Computed values

monoclinic MgZn₂O₃ in Cm, no. 8 (+2% biaxial strain in the (010) plane) was studied in MACE-MPA-0+D3(BJ) (machine-learned potential), where its E_strained − E_unstrained equals 5.507 meV per atom and its average of the two in-plane principal stresses (tension taken as positive) equals 3.715 GPa.

Within DFT-PBE, monoclinic KLaAl₂As₂ in Pm, no. 6 is found to have a calculated Eg of 0.24 eV.

trigonal Ba₃SrBi₂O₉ in P3̄m1, no. 164 was studied in DFT (r2SCAN), where its cell volume per atom equals 16.7 Å3/atom.

ZrMoS4 in P-6m2 was studied in GFN1-xTB (tight binding) (remark: doubtful: it relaxed to a cell whose proportions differ from the given one's by over 8%), where its arithmetic mean of the Voigt and Reuss shear moduli equals 20.16 GPa, its Young's modulus (Voigt–Reuss–Hill average) equals 53.70 GPa, its second-order elastic constant C11 equals 128.0 GPa, its second-order elastic constant C12 equals 54.69 GPa and its second-order elastic constant C13 equals 17.11 GPa.

Au2SbBi in P4/mmm was studied in SevenNet-l3i5 (machine-learned potential), where its cell volume per atom equals 24.6 Å3/atom.

Within DFT-PBEsol, a sheet of Re₃S₅Se is found to have a ⟨dNN⟩ of 2.380 Å, a thickness d from the bottommost to the topmost atom of 3.353 Å, a length of lattice vector a of 3.088 Å, a b lattice parameter of 16.79 Å and a mean distance between the rhenium site and the 6 closest atoms of 2.414 Å.

rhombohedral CuGaPCl in R3m, no. 160 was studied in DFT-PBE, where its lowest optical phonon frequency at Γ (imaginary shown as negative) equals 36.61 1/cm.

hexagonal MnV in P6̄m2, no. 187 was studied in DFT-PBEsol, where its density of electronic states g(E) within roughly 0.2 eV on either side of the Fermi level equals 1.694 states/eV per atom, its average electron speed at the Fermi level equals 2.633 10⁵ m/s, its near-EF spin polarization equals -5.36 % and its maximum local spin moment equals 1.275 Bohr magnetons.

Within EAM (force field), tetragonal Fe₂CoNi in P4/mmm, no. 123 (-2% biaxial strain in the (001) plane) is found to have an E_strained − E_unstrained of 2.247 meV per atom and an average of the two in-plane principal stresses (tension taken as positive) of -1.510 GPa.

Within DFT (r2SCAN), tetragonal HfAu₂ in I4/mmm, no. 139 (at 4 GPa) is found to have a density of electronic states g(E) within roughly 0.2 eV on either side of the Fermi level of 0.459 states/eV per atom and an average electron speed at the Fermi level of 3.297 10⁵ m/s.

tetragonal GeBi₂Te₄ in I4̄m2, no. 119 was studied in MACE-MPA-0 (machine-learned potential) (remark: without LO-TO splitting), where its highest Γ-point phonon frequency equals 106 1/cm. Experiment gives GeBi2Te4 (R-3m) a highest zone-centre phonon of 159.8 cm⁻¹ (single crystal, 4 K, Raman scattering).

Within rVV10, monoclinic Mo₃ReS₆Se₂ in Cm, no. 8 (+4.5% shear strain between [100] and [010]) is found to have a density of electronic states g(E) within roughly 0.4 eV on either side of the Fermi level of 0.292 states/eV per atom, an E_strained − E_unstrained of 1.989 meV per atom and a shearing stress (τ) of 0.699 GPa.

Within DFT (LDA), gamma-iron (remark: not the ground state) is found to have a density of electronic states g(E) within roughly 0.2 eV on either side of the Fermi level of 1.573 states/eV per atom, an average electron speed at the Fermi level of 3.901 10⁵ m/s and a maximum local spin moment of 0.000 Bohr magnetons. Experimentally, Fe (Fm-3m) has an ordered moment of 0.7 μB (fcc, for Fe, metastable fcc phase).

tetragonal Ba₃SrZr₂Hf₂O₁₂ in I4mm, no. 107 was studied in SevenNet-0 (machine-learned potential), where its cell volume per atom equals 15.0 Å3/atom.

tetragonal CdSnS₂ in P4mm, no. 99 (at 1 GPa) was studied in rev-vdW-DF2, where its cell volume per atom equals 23.4 Å3/atom.

C15 ScAl2 in Fd-3m (at 10 GPa) was studied in DFT-PBEsol, where its calculated Eg equals 0.00 eV. When ScAl2 (C15 (Cu2Mg type), Fd-3m) at ambient pressure is measured, the band gap is 0 eV (a metal, no gap).

hexagonal NbWIr₆ in P6̄m2, no. 187 was studied in revPBE, where its density of electronic states g(E) within roughly 0.2 eV on either side of the Fermi level equals 0.448 states/eV per atom.

Fe2Co2PtNi7 in Pmm2 (+3% biaxial strain in the (001) plane) was studied in EAM (force field), where its cell volume per atom equals 11.3 Å3/atom.

Within MACE-MPA-0 (machine-learned potential), trigonal HfZr₂S₆ in P3̄m1, no. 164 is found to have a bulk modulus K of 84 GPa.

Within MS2, orthorhombic HfTi₃O₈ in Pmmm, no. 47 is found to have a calculated Eg (direct) of 1.816 eV.

Pb6HgZnSe8 in P2/m was studied in HSE06@PBE, where its calculated Eg (direct) equals 1.241 eV.

cubic InWO₃ in Pm3̄m, no. 221 (started as R-3c) was studied in DFT-PBEsol, where its cell volume per atom equals 12.4 Å3/atom.

Within HSE06@PBE, AgBiSeCl2 in Cmcm (on the lattice of AgBiSCl2) is found to have a calculated Eg (direct) of 2.263 eV.

Cd2GeSiO6 in R3 was studied in DFT (r2SCAN) (remark: doubtful: it includes the strain energy of another functional's geometry), where its heat of formation equals -1.88 eV/atom.

Within DFT-PBEsol, rock-salt barium sulfide (-2% uniaxial strain along [001]) (remark: without LO-TO splitting) is found to have a highest Γ-point phonon frequency of 175 1/cm. As measured, unstrained BaS (Fm-3m) has a highest zone-centre phonon of 150 cm⁻¹ (infrared reflection TO mode).

Within PW91, orthorhombic Ga₃AlAs₄ in Amm2, no. 38 (remark: doubtful: it includes the strain energy of another functional's geometry) is found to have an energy per atom referenced to the Pmm2 atomic arrangement of -0.121 meV per atom.

rhombohedral CdZnSe₂ in R3m, no. 160 (+2% biaxial strain in the (0001) plane) was studied in HSE06@PBE, where its calculated Eg (direct) equals 1.673 eV. Experimentally, unstrained CdZnSe2 (alloy, F-43m) has a band gap of 2.1 eV (experimental value quoted from Adachi's 2009 compilation).

Within DFT-PBEsol, triclinic Be₂ZnCd₃S₆ in P1, no. 1 is found to have a cell volume per atom of 19.7 Å3/atom.

hexagonal zirconium nitride (ZrN) in P6₃/mmc, no. 194 (+2.25% biaxial strain in the (10-10) plane) was studied in rev-vdW-DF2, where its density of electronic states g(E) within roughly 0.2 eV on either side of the Fermi level equals 0.304 states/eV per atom.

monoclinic SrAgFeO₃ in P2/m, no. 10 was studied in SevenNet-0 (machine-learned potential), where its arithmetic mean of the Voigt and Reuss shear moduli equals 19.21 GPa and its Young's modulus (Voigt–Reuss–Hill average) equals 52.33 GPa.

trigonal GaAlP₂ in P3m1, no. 156 was studied in GFN1-xTB (tight binding), where its cell volume per atom equals 21.9 Å3/atom.

Within rSCAN, rhombohedral MgZn₄S₃Se₂ in R3m, no. 160 (-2.4% biaxial strain in the (0001) plane) is found to have a calculated Eg (direct) of 2.260 eV.